Ag1 Au1 Ca1 Y1 [F-43m], (110) facet, 7.6 Å film by rMS-RPBEl -> work function Φ 2.86 eV
MnAu5In [P4/mmm], neutral In vacancy, 28-atom cell by SOGGA (remark: doubtful) -> degree of spin polarisation around EF -22.75 %
Cs3K2AuAs2 [R-3m] by PET-MAD-S 1.6 (machine-learned potential) -> elastic stiffness c44 6.21 GPa, Poisson's ratio (Voigt–Reuss–Hill average) 0.280, longitudinal sound speed in the polycrystalline material 2.607 km/s, transverse wave speed cT in a polycrystalline solid 1.442 km/s, Debye temperature ΘD from the average sound velocity 144.6 K
Hf2 In1 N1 [R-3m], boron incorporated on the nitrogen sublattice, 1 in 7 by MACE-MPA-0 (machine-learned potential) -> ΔE_sub 2.05 eV
S1 Se1 Sn1 [C2/c], 2D form, 1 layer by rVV10 -> orientationally averaged effective hole mass (harmonic average) 0.667 m₀
Al1 Cu1 Ti1 [P-6m2], (11-20) facet, 10.5 Å film by r2SCAN+rVV10 -> average DOS within approximately ±0.2 eV of the Fermi level 0.890 states/eV per atom
Cd4 Hg1 Te5 [I-4m2], (100) facet, 9.2 Å film by HSE06 -> calculated smallest valence-to-conduction band gap at the same k-point 1.889 eV [lab value: bulk Cd4 Hg1 Te5 (alloy, F-43m): band gap 1.05 eV (300 K, optical transmission)]
Cd1 Se2 Te2 Zn3 [Amm2], neutral cadmium vacancy, 32-atom cell by LDA -> net spin magnetization integrated over the cell 0.002 μ_B, max. atomic spin moment ms 0.000 μ_B
Cl6 Cs2 Mn1 Tl1 [Fm-3m] by r2SCAN+rVV10 (remark: doubtful: it includes the strain energy of another functional's geometry) -> ΔHf -1.83 eV per atom
Cu2 Hf1 P2 [P-3m1], (10-11) facet, 8.6 Å film by r2SCAN -> average nearest-neighbor distance 2.333 Å, extent of the slab's atomic coordinates along the surface normal 8.493 Å, shortest interatomic contact 2.249 Å
C3 Nb1 Ti2 [P-3m1], (10-10) facet, 10.7 Å film by rev-vdW-DF2 -> work function Φ 4.23 eV
gamma-titanium monoaluminide, copper incorporated on the aluminum sublattice, 1 in 16 by r2SCAN+rVV10 -> average DOS within approximately ±0.4 eV of the Fermi level 0.834 states/eV per atom